Simulation summary

Crystal  Space group  experiment  Theory  Calculated band gap [eV]
Th2CeO6  I4/mmm, tetragonal  -  HSE  3.4
Sr2ZnMoO6  I4/m  band gap = 2.7 eV (powder, diffuse reflectance)  HSE  3.6
K2PoI6  Fm-3m, cubic  -  r²SCAN+rVV10  1.6
Cd2WS4Cl2  C222  -  r²SCAN+rVV10  1.3
VK3O4  P2_13, cubic  -  HSE  5.8
SnTaRh2  I4/mmm, tetragonal  -  GGA-PBEsol  0.0
HgInAlTe4  I-4  -  HSE  1.5
AlKAs2O7  P-1, triclinic  -  HSE  5.5
δ-GaSe  P6_3mc, hexagonal  GaSe (P63mc): band gap = 2.3 eV (film, 3 layers, 77 K, scanning tunnelling spectroscopy)  HSE  1.9
Be10P2Se7  P3m1, trigonal  -  HSE  1.5
InI  Fm-3m, cubic  -  HSE  1.5
HBO2  P21  -  r²SCAN  7.8
LiSbTeO6  P312  -  HSE  4.1
BiK2CsF6  Pmmm, orthorhombic  -  an optimally tuned hybrid with spin-orbit coupling  7.5
arsenolite (As4O6)  Fd-3m, cubic  band gap = 4.0 eV (senarmontite type)  DD-r²SCANH with spin-orbit coupling  7.1
RaSe  Cmcm, orthorhombic  -  HSE  2.8
LiHSe  Ama2, orthorhombic  -  HSE  3.8
BaSn3S4  R3m  -  DD-r²SCANH with spin-orbit coupling  0.9
Bi2Po2S  R-3m, rhombohedral  -  HSE  0.3
Li2B2C  Cm  -  r²SCAN+rVV10  0.0
Zr2NaCO2  P-3m1, trigonal  -  r²SCAN  0.0
RhSbTe  Pca21  -  r²SCAN  0.4
AlRu3C  Pm-3m, cubic  -  r²SCAN  0.0
Sn2OF2  C2/m, monoclinic  -  HSE  3.1